First-principles data

formula & symmetry & functional & result & experiment \\
\hline
RbLiAl2Se4 & Pma2 & HSEsol & calculated Eg^dir 3.23 eV; density ρ 3.39 g/cm^3; decomposition energy ΔEd (compound minus competing phases) 97 meV/atom & - \\
K3TaSnAs4 & P21 & DFT-HSE06 & calculated Eg^dir 1.38 eV & - \\
Na2TiTeO6 & R-3, No. 148 & r2SCANh & calculated Eg^dir 3.63 eV; density ρ 4.85 g/cm^3 & - \\
nitratine (NaNO3) & - & r2SCAN0 & calculated Eg^dir 6.74 eV; density ρ 2.35 g/cm^3; decomposition energy ΔEd (compound minus competing phases) -242 meV/atom & density 2.3 g/cm³ (soda nitre) \\
BaPdS2 & Cmcm & r2SCAN+rVV10 & calculated Eg^dir 0.32 eV & - \\
Cs2CrBr4 & P4/mmm, No. 123 & r2SCAN+U & calculated Eg^dir 2.80 eV & - \\
RbGeCl3 & R3c, No. 161 & DFT-HSE06 & calculated Eg^dir 2.69 eV & RbGeCl3 (P21/m): optical gap 3.9 eV (powder, UV-visible absorption edge) \\
Cs2CaMgBi2 & P-4m2, No. 115 & r2SCAN+rVV10 & calculated Eg^dir 1.20 eV & - \\
CsAuTe2 & Cmcm, No. 63 & DFT-HSE06 & calculated Eg^dir 1.71 eV; density ρ 4.64 g/cm^3; decomposition energy ΔEd (compound minus competing phases) 22 meV/atom & - \\
CaBe2N2 & I4/mcm & DFT-HSE06 & calculated Eg^dir 2.78 eV & - \\
BaAl2O4 & I-4, No. 82 & DFT-HSE06 & calculated Eg^dir 5.86 eV & BaAl2O4 (P63): band gap 5.8 eV (approximate) \\
stannite Cu2ZnSnSe4 & - & DFT-HSE06 & calculated Eg^dir 0.64 eV & Cu2ZnSnSe4 (I-4): band gap 1.0 eV \\
monoclinic SiAs & - & DFT-HSE06 & calculated Eg^dir 1.94 eV & band gap 1.45 eV (powder, diffuse reflectance) \\
Cs2InNbSe4 & C2, No. 5 & DFT-HSE06 & calculated Eg^dir 1.98 eV & - \\
NaGaH4 & P3121, No. 152 & DFT-r2SCAN & calculated Eg^dir 5.63 eV & - \\
MgF2·5H2O & P-1, No. 2 & r2SCAN+D3 & calculated Eg^dir 6.33 eV & - \\